crystal  space group  case  theory  result  measured
TlBaBiTeO6  F-43m, #216  -  r2SCAN  formation energy per atom -1.59 eV/atom  -
LiAlC  P63mc, #186  no spin  r2SCAN  atomic volume 9.8 A^3/atom  -
Na3Ba2AgTe4  P-3m1, #164  -  r²SCAN+rVV10  atomic volume 34.6 A^3/atom  -
Rh3Bi2Te  Cmcm, #63  -  r2SCAN  modulus of rigidity (G) 42 GPa; tensile modulus 114 GPa  -
NaPd2Pt6Si6  Cmm2, #35  (011)-oriented surface  r2SCAN  γ_surf 1.20 J m⁻²  -
Cs12LiAg5BiTa5Te20Se4  F222, #22  -  r²SCAN+rVV10  mass density 5.39 g/cm³; E_compound − E_competing phases 45 meV/atom; crystal binding energy relative to isolated atoms 3.57 eV/atom  -
hematite (Fe2O3)  -  -  r²SCAN+U+rVV10  maximum local moment m_max 3.88 Bohr magnetons; μ0M 0.00 T; FM stabilisation energy against the most favourable competing order -259.8 meV per magnetic atom  ordered moment 5 μB (α, corundum, for Fe), saturation magnetisation 0.002513 T (hematite (α), approximate, variable; weak spontaneous magnetisation from spin canting and defects)
NaGeB3  R-3m, #166  -  r²SCAN+rVV10  formation energy per atom -0.11 eV/atom  -
HgZnGe2P4  I-42m, #121  -  HSE06  atomic volume 21.2 A^3/atom  -
CaZr20Nb6N27  Fm-3m, #225  -  r2SCAN  formation energy per atom -1.75 eV/atom  -
cristobalite-type BPO4  -  -  r²SCAN+rVV10  B0 67 GPa  bulk modulus 56 GPa (powder, high-pressure X-ray diffraction)
Li3Sb(OH)6Cl2  R-3m, #166  -  r²SCAN+rVV10  mass density 2.79 g/cm³; E_compound − E_competing phases 29 meV/atom; crystal binding energy relative to isolated atoms 3.82 eV/atom  -